Computed values

Ga2NAs [P3m1] was studied in PET-MAD-S 1.6 (machine-learned potential), where its atomic volume equals 16.7 A^3/atom.
Within GGA-PBEsol, IrK<sub>4</sub>O<sub>4</sub> [I4/m] is found to have an atomic volume of 18.1 A^3/atom.
Within PET-MAD-S 1.6 (machine-learned potential), ordered Na<sub>0.25</sub>Li<sub>0.75</sub>F [Pm-3m] is found to have an atomic volume of 9.4 A^3/atom.
Within GGA-PBEsol, ordered Al<sub>0.75</sub>In<sub>0.25</sub>N [C2/m] is found to have an atomic volume of 9.3 A^3/atom.
Within optB88-vdW, MoRe<sub>2</sub>O<sub>9</sub> [P-3m1] is found to have an atomic volume of 13.7 A^3/atom.
Within GGA-PBEsol, In<sub>4</sub>CuAg [I422] is found to have an atomic volume of 20.4 A^3/atom.
Within PET-OMat-S (machine-learned potential), Au<sub>3</sub>In<sub>2</sub>CuNi<sub>6</sub> [Pmm2] is found to have an atomic volume of 16.1 A^3/atom.
Within GGA-PBE, Sm3InN [Pm-3m] is found to have an atomic volume of 25.1 A^3/atom. When it is measured, the volume is 23.64 Å³/atom (diffraction).